DFT (PBE) gives fluorite-type H2V (remark: without LO-TO splitting) an ω_max(Γ) of 1352 1/cm.
DFT (PBEsol) predicts that CsGaOSe (Pmm2) (at 1 GPa) has a unit-cell edge length a of 3.386 Å, a cell parameter along the b axis of 3.984 Å, a c-axis length of 7.233 Å, a volumetric mass density of 5.064 g/cm3, a mean NN distance of 2.275 Å and a shortest O nearest-neighbour distance of 1.948 Å.
DFT (r2SCAN) gives Ta3AlC (Pm-3m) a volume of 15.6 Å3/atom.
DFT (PBEsol) gives KMgSb (P4/nmm) (ε_biax = -4.5% in the (110) plane) a directionally averaged hole effective mass (harmonic mean) of 0.523 mₑ.
DFT (r2SCAN) predicts that hcp Cu has a density of states within about 0.2 eV of the Fermi energy of 0.310 states/eV per atom and an average band velocity magnitude at EF of 10.09 10⁵ m/s.
DFT (PBEsol) gives antiperovskite InNSc3 (Pm-3m) (remark: without LO-TO splitting) an ω_max(Γ) of 490 1/cm.
DFT (PBE) gives Ge2Te5V2 (P-3m1) (remark: doubtful) a density of states within about 0.2 eV of the Fermi energy of 0.796 states/eV per atom.
rev-vdW-DF2 gives ordered MoSe0.5Te1.5 (P21/m) a volume of 24.6 Å3/atom.
GFN1-xTB (tight binding) gives ordered Sn0.5Ge0.5 (C2/m) (ε_biax = +1.5% in the (010) plane) a strain energy of 9.002 meV atom⁻¹ and an average in-plane normal stress (+ tensile, − compressive) of 4.666 GPa.
DFT (r2SCAN) predicts that Co2FeMoP2 (P-62m) (+3% [0001] uniaxial strain) (remark: doubtful) has a volume of 11.6 Å3/atom.
DFT-LDA predicts that AuO8SbW2 (P2) has a conduction-band effective mass of 1.57 mₑ.
PBE+D3(BJ) gives In6S3Se2Te (Cm) a calculated smallest valence-to-conduction band gap at the same k-point of 0.401 eV.
PBE+rVV10L gives a sheet of BiInSe3 (remark: doubtful) an ionisation energy of 5.79 eV.
DFT (PBEsol) gives Ag2Mg3Te4 (P-43m) a directionally averaged hole effective mass (harmonic mean) of 0.204 mₑ, a Voigt–Reuss–Hill shear modulus of 10.58 GPa, a modulus of elasticity (Hill average) of 29.22 GPa, a C11 of 50.79 GPa and a C12 of 36.33 GPa.
PET-OMat-S (machine-learned potential) predicts that Hf2O6V (P-3m1) has a volume of 10.4 Å3/atom.
DFT-LDA gives CaCu2Si2 (I4/mmm) a density of states within about 0.2 eV of the Fermi energy of 0.303 states/eV per atom.
SevenNet-0 (machine-learned potential) predicts that willemite-II N4Si3 (ε_biax = -1% in the (111) plane) has a volume of 9.6 Å3/atom. In the lab, unstrained N4Si3 (P63/m) shows a volume of 10.39 Å³/atom (200 K, diffraction).
DFT (PBEsol) gives BaO4PbTi (I4mm) (remark: doubtful) a conduction-band effective mass of 0.67 mₑ.
SCAN gives AlTi (Pmm2) (remark: doubtful: it includes the strain energy of another functional's geometry) a formation energy per atom of -0.25 eV per atom. In the lab, AlTi (γ, P4/mmm) shows a formation enthalpy of -75.32 kJ/mol (300 K).
SCAN predicts that AsBr2KSr2 (P-6m2) has a formation energy per atom of -1.83 eV per atom.
DFT (PBEsol) predicts that NaHZnSiO4 (P212121) (+0.75% biaxial strain in the (100) plane) has a volume of 11.7 Å3/atom.
DFT (PBE) predicts that GaO6Pb2V (P4/mmm) (external pressure of 4 GPa) (remark: doubtful: the k-mesh, or the interpolation on it, may be too coarse) has a density of states within about 0.2 eV of the Fermi energy of 0.046 states/eV per atom.
PET-OMat-S (machine-learned potential) predicts that Al3AsSb2 (P-4m2) has a volume of 27.9 Å3/atom.
AM05 predicts that S2SnZn (R-3m) has a conduction-band effective mass of 0.19 mₑ.